Simulation summary

formula, symmetry, theory, calculated band gap [eV], expt.
LuRhPo, F-43m, HSE06 hybrid DFT, 0.0, -
CaHgO2, R-3m, DD-r2SCANH with spin-orbit coupling, 4.7, -
Rb4MgCdO4, I222, DD-r2SCANH with spin-orbit coupling, 4.8, -
thortveitite-type Cd2V2O7, -, r2SCAN meta-GGA, 2.9, -
MgNb4Sn2Ge, I4/mcm, r2SCAN meta-GGA, 0.0, -
Ba2AlNbO6, Fm-3m, HSE06 hybrid DFT, 4.5, -
Hf2GeO6, I41/a, r2SCAN meta-GGA, 5.0, -
Hf4Ni5Sn4, P-43m, r2SCAN meta-GGA, 0.0, -
Na2Po, Fm-3m, HSE06 hybrid DFT, 2.0, -
NaAsSe2, Cc, HSE06 hybrid DFT, 1.8, "NaAsSe2 (gamma, monoclinic Pc): band gap = 1.87 eV (powder, 300 K, diffuse reflectance)"
TlF, P4/nmm, r2SCAN+rVV10, 3.1, -
ScInSeBr2, Pnma, r2SCAN+rVV10, 1.7, -